MACE-MPA-0 (machine-learned potential) gives anatase TiO2 (I41/amd) a θD from elastic constants of 567.3 K. Experiment gives TiO2 (rutile, P42/mnm) a Debye temperature of 758 K (single crystal, calorimetric, low-temperature limit, helium range). SevenNet-l3i5 (machine-learned potential) gives ordered Ga0.5Al0.5N (P3m1) an average volume per atom of 11.2 Å^3/atom. DFT (PBEsol) gives AgNa3O2 (R-3m) an E_f of -0.87 eV per atom. DFT (PBEsol) gives O6PbSrTi2 (I-42m) (-0.5% equibiaxial strain in (001)) a strain perpendicular to the (001) plane of 0.414 %. PET-OMat-S (machine-learned potential) predicts that ordered Sn0.4Si0.6 (R-3m) (cell parameters taken from Ge2Si3) has a lowest ω_opt(Γ) (< 0 if imaginary) of -41.98 cm⁻¹. GFN1-xTB (tight binding) predicts that zinc-blende silicon carbide ([001] axis strained uniaxially by -1.2%) has a calculated minimum direct band gap of 3.830 eV. Experiment gives unstrained SiC (3C, F-43m) a smallest direct gap of 6.0 eV (298 K). DFT (PBE) gives Ge2SSe (Pmn21) a conduction-band effective mass of 0.28 m_e. HSE06@PBE gives Cs2Au2Br5Cl (Fmm2) a calculated minimum direct band gap of 1.334 eV. DFT (PBEsol) gives MnP-type palladium monosilicide (+1.6% equibiaxial strain in (010)) a calculated energy band gap of 0.00 eV. In experiments on unstrained PdSi (B31, Pnma), the band gap is 0 eV (a metal, no gap). DFT (r2SCAN) gives Na2SrSiS4 (P-42c) a conduction-band effective mass of 0.50 m_e. DFT (r2SCAN) predicts that GeSSe (P3m1) (remark: doubtful: the gap is so narrow that the bands may be inverted) has a directionally averaged hole effective mass (harmonic mean) of 0.497 m_e. DFT (PBEsol) predicts that pyrite-type nickel disulfide (Pa-3) (-1% equibiaxial strain in (001)) has a calculated energy band gap of 0.00 eV. In experiments on unstrained NiS2 (cubic pyrite, Pa-3), the band gap is 0.3 eV (300 K, optical studies).